tetragonal WO3 in P4/nmm ((001) biaxial strain, ε = +0.75%) was studied in PET-OMat-S (machine-learned potential) (remark: doubtful; without LO-TO splitting), where its highest zone-center phonon equals 970 cm-1.
2H-WSe2 in P63/mmc ((0001) biaxial strain, ε = +1.2%) was studied in PET-OMat-S+D3(BJ) (machine-learned potential) (remark: without LO-TO splitting), where its highest zone-center phonon equals 302 cm-1. As measured, unstrained WSe2 (P63/mmc) has a highest zone-centre phonon of 310 cm⁻¹ (resonant Raman scattering).
Within LDA, orthorhombic F2 N2 Si1 Ti1 in Cmmm is found to have a volume of 10.4 Å³/atom.
rhombohedral ordered CuS0.6Se0.4 in R3m was studied in LDA, where its volume equals 17.8 Å³/atom.
Within PBE+D3(BJ), hexagonal Br2 In1 P2 V1 in P-6m2 is found to have a volume of 22.8 Å³/atom.
Within PBEsol, monoclinic Ga1 O3 Sc1 in C2/m (lattice parameters set to InGaO3 values) is found to have an electron effective mass of 0.42 m_e.
Within PBEsol, rhombohedral Hf2 Nb1 O10 Zr2 in R-3m is found to have a volume of 10.6 Å³/atom.
orthorhombic Mo1 W1 Zr1 in Imma ((001) biaxial strain, ε = -0.5%) was studied in PBEsol, where its lattice constant a equals 5.291 Å, its lattice constant b equals 5.338 Å, its lattice constant c equals 7.593 Å, its density equals 11.49 g/cm³, its mean distance to the nearest neighbour equals 2.809 Å and its shortest distance from Mo to its first shell of neighbours equals 2.646 Å.
Within HSE06, LiLaTi2O6 in I-42m (at 4.5 GPa) is found to have a theoretical band gap of 3.61 eV.
Within HSE06, HgSiNP in P3m1 is found to have a theoretical smallest direct gap of 0.770 eV.
Within LDA, grattarolaite (Fe3PO7) in R3m ((0001) biaxial strain, ε = -2.4%) (remark: not the ground state) is found to have a largest spin moment on one atom of 4.162 μB. Measurements on Fe3PO7 (R3m) find an ordered moment of 4.14 μB (for Fe, at 4.5 K, by neutron diffraction, on a powder).
Within r²SCAN+rVV10, orthorhombic Ge2 Pt1 Ru3 Si2 in Amm2 (remark: doubtful: it includes the strain energy of another functional's geometry) is found to have a formation energy of -0.29 eV/atom.
rhombohedral La1 Na1 O2 in R-3m (lattice parameters set to LaCuO2 values) was studied in r²SCAN+D3(BJ), where its theoretical smallest direct gap equals 2.082 eV.
tetragonal ordered KCl0.5Br0.5 in P4/mmm (at p = 3 GPa) was studied in GW (G0W0 from PBE), where its theoretical smallest direct gap equals 7.596 eV.
Within r2SCAN, trigonal As5 Ga6 P1 in P3m1 is found to have a theoretical smallest direct gap of 0.779 eV.
Within MS2, monoclinic ordered SnSe1.25Te0.75 in Pm is found to have a density of states within about 0.4 eV of the Fermi level of 0.299 states/eV per atom.
monoclinic ordered Mg0.375Cd0.125Zn0.5O in Pm was studied in PBEsol, where its theoretical band gap equals 0.85 eV.
monoclinic AlNbO4 (uniaxial strain ∥ [001]: +0.5%) was studied in PBEsol, where its hole mass (harmonic mean over directions) equals 2.834 m_e, its energy relative to the unstrained cell equals 0.205 meV/atom and its uniaxial stress, positive in tension equals 1.233 GPa.
Mg2ZnO3 in P-6m2 (+1% biaxial strain in the (0001) plane, other dimensions held) was studied in r2SCAN, where its electron effective mass equals 0.32 m_e.
Within PBEsol, Li4SrSe2I2 in P4/mmm is found to have an elastic Debye temperature of 191.9 K.
Within r2SCAN, cubic ordered InAs0.75P0.25 in P-43m is found to have a lowest optical phonon at the zone centre (negative if imaginary) of 55.75 cm⁻¹.
rhombohedral S1 Se1 W1 in R3m was studied in PBE0@PBE, where its theoretical band gap equals 1.90 eV. Measurements on S1 Se1 W1 (R3m) find an optical gap of 1.84 eV (film, 1 layer, photoluminescence band centre).
W2S3Te in P3m1 was studied in PET-OMat-S (machine-learned potential) (remark: doubtful: it includes the strain energy of another functional's geometry), where its formation energy equals -0.55 eV/atom.
monoclinic ordered Hf0.25Zr0.5Ti0.25N in C2/m was studied in PBEsol, where its volume equals 11.1 Å³/atom.